First-principles data

Within DFT (r2SCAN), Ca3 Ge1 Ni7 Si1 (R$\bar{3}$m) (R$\bar{3}$m ordering, 0% unlike pairs) is found to have an atomic volume of 15 Å³ per atom.

indium pyrosilicate (C2/m) (uniaxial [001] strain of +1%) was studied in DFT (PBEsol), where its atomic volume equals 12 Å³ per atom. In the lab, unstrained In2Si2O7 (C2/m) shows a volume of 11.89 Å³/atom (300 K, diffraction).

Within SCAN, α-PbO2-type SnO2 (Pbcn) (-4.5% biaxial strain in the (100) plane) is found to have an atomic volume of 11 Å³ per atom. Measurements on unstrained SnO2 (P42/mnm) find a volume of 11.92 Å³/atom (diffraction).

Within DFT (r2SCAN), Be3 Hg1 S4 (P$\bar{4}$3m) is found to have an atomic volume of 17 Å³ per atom.

Cd2 Mg1 S2 Se1 (I4mm) was studied in DFT (PBEsol), where its atomic volume equals 20 Å³ per atom.

Within PET-OMat-S (machine-learned potential), LuCu2Al3 (P6/mmm) is found to have an atomic volume of 16 Å³ per atom.

Within SCAN+rVV10, ScAsTe (P4/nmm) is found to have an atomic volume of 22 Å³ per atom.

Within rev-vdW-DF2, Al2 As2 B3 N3 (R3m) is found to have an atomic volume of 11 Å³ per atom.

Within hybrid DFT (HSE06), Ba1 Ge1 S4 Sr1 (P2$_{1}$/m) (uniaxial [100] strain of -0.8%) is found to have an atomic volume of 27 Å³ per atom.

ordered InTe$_{0.25}$Se$_{0.25}$S$_{0.5}$ (P1) was studied in rev-vdW-DF2, where its atomic volume equals 30 Å³ per atom.

Ni1 Ru1 Sc2 (Fm$\bar{3}$m) was studied in DFT (PBEsol), where its atomic volume equals 15 Å³ per atom.

Within rMS-RPBEl, Au1 Ni1 Pd2 Sn2 (P3m1) is found to have an atomic volume of 16 Å³ per atom.

Within HSE03, Ti$_{2}$AlC MAX phase (P6$_{3}$/mmc) (+1.5% biaxial strain parallel to (10$\bar{1}$0)) is found to have an atomic volume of 14 Å³ per atom.

ordered GeSe$_{0.25}$Te$_{0.75}$ (Pm) (6 GPa) was studied in hybrid DFT (HSE06), where its atomic volume equals 23 Å³ per atom.

Within DFT (r2SCAN), Cs2AuBi (Cmcm) is found to have an atomic volume of 45 Å³ per atom.

Within Vashishta (force field), 21H-carborundum (P3m1) (-1% biaxial strain parallel to (0001)) is found to have an atomic volume of 10 Å³ per atom. When unstrained SiC (51-layer polytype, R3m) is measured, the volume is 10.34 Å³/atom (diffraction).